Calculated properties

HSE06 predicts that Va_Ca× in dicalcium nitride hydride [R-3m] (simulation box of 28 atoms) has a calculated width of the largest electronic gap close to EF of 1.547 eV, a calculated energy gap between occupied and unoccupied states of 1.040 eV, a total magnetic moment per cell of 2 Bohr magnetons and a maximum local spin moment of 0.589 Bohr magnetons.
mBEEF predicts that Bi_Te in MnZn3Te4 [P-42m] (sublattice concentration 1/16) has a calculated width of the largest electronic gap close to EF of 0.850 eV and a calculated energy gap between occupied and unoccupied states of 0.000 eV.
r²SCAN0 gives BeGaAlTe4 [I-4] a calculated width of the largest electronic gap close to EF of 2.616 eV and a calculated energy gap between occupied and unoccupied states of 2.616 eV.
HISS predicts that Ni_Li (site 1 of 3) in beta-trilithium tantalate [C2/c] (sublattice concentration 1/12) has a calculated width of the largest electronic gap close to EF of 3.608 eV, a calculated energy gap between occupied and unoccupied states of 3.608 eV, a total magnetic moment per cell of 1 Bohr magnetons and a maximum local spin moment of 0.953 Bohr magnetons. As measured, undoped Li3TaO4 (C2/c) has a smallest direct gap of 4.85 eV (diffuse reflectance).
r²SCAN+rVV10 predicts that I_Br (4-fold site) in CsLi2Br3 [P-4m2] (sublattice concentration 1/24) has a calculated width of the largest electronic gap close to EF of 5.171 eV and a calculated energy gap between occupied and unoccupied states of 5.171 eV.
WC gives Va_Cd× (site 7 of 7) in Cd7Se6Te [R3m] (simulation box of 42 atoms) (remark: doubtful) a calculated width of the largest electronic gap close to EF of 0.203 eV.
r²SCAN+D3(BJ)-ATM gives wurtzite GaP [P63mc] a calculated width of the largest electronic gap close to EF of 1.769 eV and a calculated energy gap between occupied and unoccupied states of 1.769 eV. Experimentally, GaP (P63mc) has a band gap of 2.19 eV (nanostructure, film, 10 K, photoluminescence excitation).
evGW@r²SCAN predicts that InGa3PSb3 [Amm2] has a calculated width of the largest electronic gap close to EF of 0.515 eV and a calculated energy gap between occupied and unoccupied states of 0.515 eV.
HSE06 predicts that Cd substituting for Y in YScCu2Te4 [P2/m] (1 in 4) has a calculated width of the largest electronic gap close to EF of 0.713 eV and a calculated energy gap between occupied and unoccupied states of 0.000 eV.
HSEsol predicts that La_i× in Ba2La2ZnW2O12 [R-3] (simulation box of 38 atoms) has a calculated width of the largest electronic gap close to EF of 2.467 eV, a calculated energy gap between occupied and unoccupied states of 1.115 eV, a total magnetic moment per cell of 1 Bohr magnetons and a maximum local spin moment of 0.266 Bohr magnetons. In experiments on undoped Ba2La2ZnW2O12 (R-3), the band gap is 3.75 eV (powder, diffuse reflectance).
HSE06 gives neutral vanadium on the strontium site in SrAlVO5 [C2/c] (simulation box of 32 atoms) a calculated width of the largest electronic gap close to EF of 1.889 eV, a calculated energy gap between occupied and unoccupied states of 1.889 eV and a total magnetic moment per cell of 3 Bohr magnetons.
HSE06 gives Se_Cl in thorium nitride chloride [P4/nmm] (sublattice concentration 1/16) a calculated width of the largest electronic gap close to EF of 3.391 eV, a calculated energy gap between occupied and unoccupied states of 0.000 eV, a total magnetic moment per cell of 1 Bohr magnetons and a maximum local spin moment of 0.227 Bohr magnetons. When undoped ThNCl (P4/nmm) is measured, the band gap is 3.79 eV (UV-vis diffuse reflectance).
HSE06 predicts that AuAsO4 [I-4] has a calculated width of the largest electronic gap close to EF of 3.729 eV and a calculated energy gap between occupied and unoccupied states of 3.729 eV.
HSE06 gives GeSi5 [P-6m2] a calculated width of the largest electronic gap close to EF of 0.990 eV and a calculated energy gap between occupied and unoccupied states of 0.990 eV.
sX-LDA gives Te_Hf in 1T-hafnium(IV) selenide (sublattice concentration 1/9) a calculated width of the largest electronic gap close to EF of 0.995 eV and a calculated energy gap between occupied and unoccupied states of 0.995 eV. Measurements on undoped HfSe2 (P-3m1) find a band gap of 1.13 eV.
r2SCAN gives P_S (site 3 of 4) in RbSbS2 [P-1] (sublattice concentration 1/16) a calculated width of the largest electronic gap close to EF of 1.424 eV and a calculated energy gap between occupied and unoccupied states of 0.642 eV.